- Cu1 Pb4 S2 Te3 (I4mm): DFT (r2SCAN) (remark: doubtful: it includes the strain energy of another functional's geometry) formation energy per atom -0.3 eV per atom
- Ag2 Au9 Cu1 (C2/m): optB86b-vdW (remark: doubtful: it includes the strain energy of another functional's geometry) formation energy per atom 0.0 eV per atom
- Ti2PbN (R-3m): r2SCAN-L formation energy per atom -1.0 eV per atom
- Cs1 Cu1 F6 Sc1 (P312): DFT (r2SCAN) formation energy per atom -3.1 eV per atom
- Ta2TiGe (Cmcm): AM05 (remark: doubtful: it includes the strain energy of another functional's geometry) formation energy per atom -0.2 eV per atom
- Cd3 Hg2 Se6 Zn1 (P3m1): DFT-LDA formation energy per atom -0.4 eV per atom
- C2H8ClNOSn (P-1): PBEsol+D3(BJ) (remark: doubtful: it includes the strain energy of another functional's geometry) formation energy per atom -0.2 eV per atom
- Na1 O4 Se1 (P-1): DFT (PBEsol) formation energy per atom -0.9 eV per atom
- ZrMoCN (P3m1): PET-OMat-S (machine-learned potential) formation energy per atom -0.4 eV per atom
- Au2SnBi (R-3m): DFT (r2SCAN) formation energy per atom 0.0 eV per atom
- NbRu5CoAl5 (I-4m2): r2SCAN+rVV10 formation energy per atom -0.7 eV per atom
- S8 Ta1 W1 Zr2 (P3m1): DFT-LDA (remark: doubtful: it includes the strain energy of another functional's geometry) formation energy per atom -1.2 eV per atom
- theta-Al2Cu (I4/mcm): DFT (r2SCAN) formation energy per atom -0.2 eV per atom; vs observed: formation enthalpy = -40.2 kJ/mol (θ)
- Ag12 Bi1 Pb1 Sn2 (I4/mmm): BEEF-vdW (remark: doubtful: it includes the strain energy of another functional's geometry) formation energy per atom 0.1 eV per atom
- Cu2 O5 Sr3 (Cmmm): DFT (r2SCAN) formation energy per atom -2.1 eV per atom
- Mo1 S3 Ta2 Te3 (Cm): rev-vdW-DF2 formation energy per atom -0.7 eV per atom
- Co1 Ni1 Pt2 W2 (P4mm): DFT (PBEsol) formation energy per atom -0.1 eV per atom
- Br2 H4 Pb3 (P-3m1): DFT-LDA formation energy per atom -0.3 eV per atom
- Pd3 Pt1 Se6 Te2 (P1): WC (remark: doubtful: it includes the strain energy of another functional's geometry) formation energy per atom -0.3 eV per atom
- Sn4HgSeTe4 (I4mm): DFT (PBEsol) formation energy per atom -0.3 eV per atom
- Cu1 Ni8 Sb1 Sn2 (P3m1): r2SCAN+rVV10 formation energy per atom -0.1 eV per atom
- C5 Nb2 W1 Zr2 (R-3m): DFT (PBEsol) formation energy per atom -0.6 eV per atom
- ordered WMn2Ge0.5Si0.5 (P4/mmm): DFT (PBEsol) formation energy per atom -0.2 eV per atom
- Ba1 Be2 F8 Na2 (R-3m): DFT (r2SCAN) formation energy per atom -3.6 eV per atom
- ilmenite-type LiNbO3: hybrid DFT (HSE06) formation energy per atom -2.7 eV per atom; vs observed: LiNbO3 (rhombohedral, R3c): formation enthalpy = -2.782 eV/atom (powder, 298 K, oxide melt solution calorimetry with thermochemical cycle)
- Al2NP (R3m): r2SCAN+D3(BJ) formation energy per atom -0.8 eV per atom
- Pb3 Rb2 Te5 (C2/m): DFT-LDA (remark: doubtful: it includes the strain energy of another functional's geometry) formation energy per atom -0.4 eV per atom
- AgHg2LaBi2 (P-3m1): vdW-DF-C09 formation energy per atom -0.5 eV per atom
- Ag2 Cu3 Ni1 Sn2 (Pm): DFT (r2SCAN) formation energy per atom 0.1 eV per atom
- Al2 Bi1 O5 (C2/c): DFT (r2SCAN) formation energy per atom -2.3 eV per atom
- ordered Sr0.5Ca0.5RuO3 (P4/mmm): SCAN (remark: doubtful) formation energy per atom -2.0 eV per atom
- BaP (P-6m2): PET-MAD-S 1.6 (machine-learned potential) formation energy per atom -1.2 eV per atom